{"formula": "AlInCu₂O₄ (101̄0) surface", "sg": "P3̄m1", "case": "13.5 Å film", "xc": "SevenNet-l3i5 (machine-learned potential)", "surface energy [J/m2]": 0.32}
{"formula": "GeSiO4", "sg": "Cmmm", "case": "(010) surface, 6.1 Å film", "xc": "MS2", "remark": "doubtful: it includes the strain energy of another functional's geometry", "surface energy [J/m2]": 0.93}
{"formula": "yttrium orthoniobate", "sg": "P2₁/c", "xc": "DFT (PBEsol)", "volume [Å³/atom]": 13.0, "experiment": "YNbO4 (C2/c): volume = 12.36 Å³/atom (diffraction)"}
{"formula": "WMoO6", "sg": "Amm2", "case": "sheet, 1 layer", "xc": "rev-vdW-DF2", "cleavage energy [J/m2]": 0.29}
{"formula": "ordered Sn₀.₂₅Ge₀.₁₂₅Si₀.₆₂₅", "sg": "Cm", "case": "aluminum-on-silicon substitution (site 1 of 3), 5% Al", "xc": "DFT (PBEsol)", "lattice constant a [Å]": 8.101, "lattice constant b [Å]": 8.143, "lattice constant c [Å]": 5.746, "mean distance from the doped site to its 4 nearest neighbours [Å]": 2.508, "change in volume per atom [%]": 0.658}
{"formula": "ordered CdSe₀.₈Te₀.₂", "sg": "Cm", "case": "neutral missing selenium atom (site 1 of 4), 30-atom cell", "xc": "DFT (PBE)", "mean outward shift of the defect site's first shell of neighbours [Å]": -0.270, "largest shift of a host atom [Å]": 0.702}
{"formula": "ordered Si₀.₅Ge₀.₂₅Sn₀.₂₅ (112̄0) surface", "sg": "R3m", "case": "10.2 Å film, hydrogen-capped", "xc": "DFT (r2SCAN)", "computed smallest direct gap [eV]": 1.151}
{"formula": "caesium hexafluoronickelate(IV)", "sg": "Fm3̄m", "case": "(110) surface, 12.5 Å film", "xc": "DFT (PBE)", "remark": "doubtful: it includes the strain energy of another functional's geometry", "surface energy [J/m2]": 0.19}
{"formula": "Al₃NP₂", "sg": "C222", "case": "neutral copper interstitial, 24-atom cell, from the pure elements", "xc": "DFT (PBEsol)", "defect formation energy [eV]": 0.61}
{"formula": "elemental phosphorus", "case": "antimony at a substitutional site in a sheet, under +0.8% of biaxial strain in its plane, 6.25% Sb", "xc": "DFT (PBE)", "height between the outermost atoms [Å]": 2.602, "mean distance from the doped site to its 3 nearest neighbours [Å]": 2.567, "change in area per atom [%]": 0.000}
{"formula": "AuPd (112̄0) surface", "sg": "R3̄m", "case": "7.2 Å film", "xc": "DFT (PBE)", "mean distance to the nearest neighbour [Å]": 2.776, "distance between the film's outermost nuclei [Å]": 5.680, "shortest distance between two atoms [Å]": 2.729}
{"formula": "ordered CdSe₀.₅Te₀.₅", "sg": "R3m", "case": "neutral missing cadmium atom (next to 3 Se and 1 Te), 28-atom cell, from the pure elements", "xc": "AM05", "remark": "doubtful: it includes the strain energy of another functional's geometry", "defect formation energy [eV]": 2.82}